Calculated properties

## GeTeO₄ [#65]
PBE results
calculated bandgap energy: 0.5 eV

## STO [#140], on the lattice of SrZrO3
HSE06 results
calculated bandgap energy: 2.9 eV
measured: unstrained SrTiO3 (perovskite, I4/mcm): band gap 3.22 eV (single crystal, 8 K, photoluminescence)

## ZrCuPb2 [P4/nmm], +3.6% biaxial strain in the (001) plane
PBE results
calculated bandgap energy: 0.0 eV

## Ga2AlAs3 [Cm], -1.5% uniaxial strain along [100]
AM05 results
calculated bandgap energy: 0.5 eV

## Ga₃AlO₆ [#146], +3% biaxial strain in the (0001) plane
PW91 results
calculated bandgap energy: 2.4 eV
measured: Al0.5Ga1.5O3 (alloy, monoclinic beta, C2/m): band gap 5.15 eV (film, XPS energy loss onset)

## Ti₃SiO₄ [#44]
PBE results
calculated bandgap energy: 0.0 eV

## AlInTe₃ [#8]
r2SCAN+D4 results
calculated bandgap energy: 0.0 eV

## thiospinel manganese thiochromite
PW91 results
remark: not the ground state
calculated bandgap energy: 0.6 eV

## Fe3C2Ge [P63/mmc], on the lattice of Ti3C2Ge
WC results
calculated bandgap energy: 0.0 eV

## NbTi₂N₃ [#164], +1.5% uniaxial strain along [0001]
LDA (VWN) results
calculated bandgap energy: 0.0 eV

## Hg₆SSe₅ [#146], on the lattice of Cd6SSe5
PBE0 results
calculated bandgap energy: 0.7 eV

## Al₅BN₆ [#146], +1.2% uniaxial strain along [0001]
PBEsol results
calculated bandgap energy: 4.3 eV

## Pt2SiO4 [Fd-3m], on the lattice of Ni2SiO4
PBEsol results
calculated bandgap energy: 0.0 eV

## strontium selenide [#225], on the lattice of SrTe
GW (G0W0 from PBE) results
calculated bandgap energy: 3.6 eV
measured: unstrained SrSe (NaCl type, Fm-3m): band gap 3.81 eV (single crystal, 2 K, indirect, X conduction band to Γ valence band)

## Ga2PAs [P-4m2], -0.5% biaxial strain in the (100) plane
PW91 results
calculated bandgap energy: 0.8 eV
measured: unstrained Ga2PAs (alloy, F-43m): band gap 2.0 eV (300 K)

## PbSb₄Te₇ [#164]
r2SCAN+rVV10 results
calculated bandgap energy: 0.3 eV

## YScO3 [R-3c]
HSE06 results
calculated bandgap energy: 5.4 eV
measured: YScO3 (amorphous): band gap 6.0 eV (film)

## BeBaTe₂ [#166]
revPBE results
calculated bandgap energy: 1.2 eV

## sodium thioantimonate [#217], -2% uniaxial strain along [111]
GW (G0W0 from PBE) results
calculated bandgap energy: 3.4 eV

## TiVO4 [I-4m2], +3.6% uniaxial strain along [001]
HSE06 results
calculated bandgap energy: 0.0 eV

## CdAl2O4 [Fd-3m], on the lattice of ZnAl2O4
r2SCAN results
calculated bandgap energy: 4.0 eV

## Mo₂S₃Se, freestanding sheet, on the lattice of Ge2S3Se
r2SCAN results
calculated bandgap energy: 0.0 eV

## Li8HfO6 [R-3], +1% biaxial strain in the (0001) plane
PBE results
calculated bandgap energy: 5.4 eV

## Ge₂Sc₂Te₅ [#164], +3% uniaxial strain along [1-100]
HSEsol results
calculated bandgap energy: 1.0 eV